| Formula | Symmetry | Case | Method | Remark | Result | measured |
|---|---|---|---|---|---|---|
| Hf4CN3 | I4/mmm | V_{Hf}^{0} center (next to 2 C and 4 N), 32-atom host supercell | DFT (PBEsol) | - | DOS within ~0.4 eV of EF 0.212 states/eV per atom | - |
| alpha-LiGaO2 | R-3m | H_{i}^{0} center, 28-atom host supercell, chemical potentials taken from the elemental phases | DFT-LDA | - | defect formation enthalpy ΔHf 3.04 eV | - |
| Si2CGe (11-20) surface | R3m | 8.4 Å thick film | r2SCAN meta-GGA | - | DOS within ~0.2 eV of EF 0.261 states/eV per atom | - |
| Al4HfZrC5 | R3m | V_{C}^{0} center (site 1 of 5), 33-atom host supercell | DFT (PBEsol) | - | mean outward relaxation of the nearest neighbours around the defect 0.135 angstrom; largest displacement of a host atom 0.158 angstrom | - |
| gamma-InSe | - | 2D sheet, 1 ML | HSE06@PBE | - | theoretical VBM–CBM gap 2.32 eV | InSe (rhombohedral gamma, R3m): band gap = 1.34 eV (few layers, 12 nm, photoluminescence) |
| alpha-Ti2O3 | - | Ti_{i}^{0} center, 40-atom host supercell | DFT (PBE) | - | largest displacement of a host atom 0.309 angstrom | - |
| K4ZnAsP | R3m | - | DFT (PBEsol) | - | electron band mass 0.25 m0 | - |
| Al6NP2As3 | Cm | - | r2SCAN meta-GGA | - | density 3.273 g/cm3; average nearest-neighbour interatomic distance 2.234 angstrom; a-axis lattice constant 14.13 angstrom; lattice parameter b 3.815 angstrom; length of lattice vector c 9.051 angstrom; lattice parameter β (conventional cell) 105.8 degrees | - |
| ordered BiAl0.5Ga0.5O3 | R3 | - | HSE06 hybrid DFT | doubtful: it includes the strain energy of another functional's geometry | excess enthalpy over a mechanical mixture of R3c BiGaO3 and R3c BiAlO3 5.376 meV per atom | - |
| Al3AsP2 | Cmc2_1 | - | DFT (PBE) | - | atomic volume 21.8 Å3/atom | - |
| ordered Ga0.5Al0.5As0.375Sb0.625 | P1 | Te_{Sb} center (site 5 of 5), sublattice concentration 1/10 | DFT (PBE) | doubtful | substitutional energy 0.00 eV | - |
| Sb4S3Te3 | - | Cl substituting for S (5-fold site) in a sheet, 1 in 6 | MACE-MPA-0 (machine-learned potential) | - | substitutional energy -0.84 eV | - |